Simulation summary

When HfBaO₂F₂ (R3m, #160) (P = 1.5 GPa) is calculated with DFT (PBE), the lattice constant a is 3.866 Å, the c lattice constant is 20.43 Å, the crystallographic density Dx is 7.265 g/cm³, the nearest-neighbor distance averaged over all atoms is 2.206 Å, the shortest F–neighbor distance in the first coordination shell is 2.229 Å and the longest F bond length in the first coordination shell is 2.906 Å.
We ran DFT (PBE) on Ga₄Cr (C2/m, #12) and found that its lattice constant a is 9.068 Å, its b-axis lattice constant is 3.816 Å, its c lattice constant is 6.203 Å, its crystallographic density Dx is 6.814 g/cm³, its nearest-neighbor distance averaged over all atoms is 2.707 Å and its cell angle beta (conventional cell) is 131.3 °.
When CuBa₂Tl₂O₆ (I4/mmm, #139) is calculated with DFT (PBEsol), the lattice constant a is 3.830 Å, the c lattice constant is 23.47 Å, the crystallographic density Dx is 8.131 g/cm³, the nearest-neighbor distance averaged over all atoms is 2.117 Å, the shortest Cu–neighbor distance in the first coordination shell is 1.915 Å and the longest Cu bond length in the first coordination shell is 1.915 Å. In experiments on CuBa2Tl2O6 (I4/mmm), a = 3.87, c = 23.24 Å (single crystal, single-crystal X-ray diffraction) and the density is 8.06 g/cm³.
We ran DFT (PBEsol) on YSc2InN4 (I-4m2) (-2% uniaxial strain along [001]) and found that its lattice constant a is 4.653 Å, its c lattice constant is 9.056 Å, its crystallographic density Dx is 5.922 g/cm³, its nearest-neighbor distance averaged over all atoms is 2.215 Å, its shortest In–neighbor distance in the first coordination shell is 2.328 Å and its longest In bond length in the first coordination shell is 2.359 Å.
When ordered Ta₀.₅Nb₀.₅C (P4/mmm, #123) ((110) in-plane biaxial strain of +1%) is calculated with DFT (PBEsol), the lattice constant a is 3.158 Å, the c lattice constant is 4.478 Å, the crystallographic density Dx is 11.08 g/cm³, the nearest-neighbor distance averaged over all atoms is 2.217 Å, the shortest C–neighbor distance in the first coordination shell is 2.217 Å and the longest C bond length in the first coordination shell is 2.248 Å.
We ran PBE+U on VLi₂NaF₈ (Cmcm, #63) and found that its lattice constant a is 7.075 Å, its b-axis lattice constant is 13.81 Å and its c lattice constant is 6.685 Å.
When LiCoRhF6 (P42nm) is calculated with PBE+U, the lattice constant a is 4.721 Å and the c lattice constant is 9.405 Å.
When Pb3SSeTe (P3m1) is calculated with r2SCAN meta-GGA, the lattice constant a is 4.404 Å, the c lattice constant is 10.78 Å, the crystallographic density Dx is 7.890 g/cm³ and the nearest-neighbor distance averaged over all atoms is 3.075 Å.
We ran DFT (PBEsol) on ordered Cd₀.₅Zn₀.₅S (P4̄m2, #115) ((001) in-plane biaxial strain of +2.25%) and found that its lattice constant a is 4.022 Å, its c lattice constant is 5.484 Å, its crystallographic density Dx is 4.528 g/cm³, its nearest-neighbor distance averaged over all atoms is 2.396 Å, its shortest Cd–neighbor distance in the first coordination shell is 2.518 Å and its longest Cd bond length in the first coordination shell is 2.518 Å.
We ran DFT (PBEsol) on CdB₂CSi (Ima2, #46) (P = 9 GPa) and found that its lattice constant a is 7.118 Å, its b-axis lattice constant is 6.240 Å, its c lattice constant is 5.299 Å, its crystallographic density Dx is 4.914 g/cm³, its nearest-neighbor distance averaged over all atoms is 1.786 Å and its mean distance d_avg of the 3 nearest atoms from the Si site is 1.983 Å.
When Ru₃Pt₂ (I4/mmm, #139) ((001) in-plane biaxial strain of -0.8%) is calculated with DFT (PBE), the lattice constant a is 2.698 Å, the c lattice constant is 19.75 Å, the crystallographic density Dx is 16.02 g/cm³, the nearest-neighbor distance averaged over all atoms is 2.687 Å, the shortest Pt–neighbor distance in the first coordination shell is 2.698 Å and the longest Pt bond length in the first coordination shell is 2.887 Å.
We ran DFT-LDA on AlGa₂In₂N₅ (R3m, #160) (+2% uniaxial deformation along [112̄0]) and found that its lattice constant a is 3.058 Å, its c lattice constant is 37.69 Å, its crystallographic density Dx is 7.509 g/cm³, its nearest-neighbor distance averaged over all atoms is 2.121 Å, its shortest Ga–neighbor distance in the first coordination shell is 2.074 Å and its longest Ga bond length in the first coordination shell is 2.182 Å.
We ran PBE+D3(BJ) on 6H-CdI2 (P-3m1) and found that its lattice constant a is 4.248 Å, its c lattice constant is 20.52 Å, its crystallographic density Dx is 5.691 g/cm³ and its nearest-neighbor distance averaged over all atoms is 3.002 Å. When it is measured, a = 4.24, c = 20.52 Å (P-3m1 polytype with c = 20.52 A). When CdI2 (α (C6), P-3m1) is measured, the density is 5.67 g/cm³.
We ran DFT (PBE) on ordered Ga₀.₅Al₀.₅N (Cm, #8) and found that its lattice constant a is 10.50 Å, its b-axis lattice constant is 3.168 Å, its c lattice constant is 5.479 Å, its crystallographic density Dx is 4.617 g/cm³, its nearest-neighbor distance averaged over all atoms is 1.920 Å and its cell angle beta (conventional cell) is 100.1 °.
When SnTiPb₂O₆ (P4/mmm, #123) (P = 10 GPa) is calculated with DFT (PBEsol), the lattice constant a is 3.941 Å, the c lattice constant is 7.839 Å, the crystallographic density Dx is 9.232 g/cm³, the nearest-neighbor distance averaged over all atoms is 2.098 Å, the shortest Ti–neighbor distance in the first coordination shell is 1.890 Å and the longest Ti bond length in the first coordination shell is 1.971 Å.
When LiCl (P63mc) (-1.6% biaxial strain in the (0001) plane) is calculated with DFT (PBEsol), the lattice constant a is 3.820 Å, the c lattice constant is 6.273 Å, the crystallographic density Dx is 1.776 g/cm³, the nearest-neighbor distance averaged over all atoms is 2.340 Å, the shortest Li–neighbor distance in the first coordination shell is 2.340 Å and the longest Li bond length in the first coordination shell is 2.355 Å. Measurements on LiCl (P63mc) find a = 3.852, c = 6.118 Å (film, 223 K, powder X-ray diffraction). Measurements on unstrained LiCl (rock-salt, Fm-3m) find a density of 2.068 g/cm³ (298 K).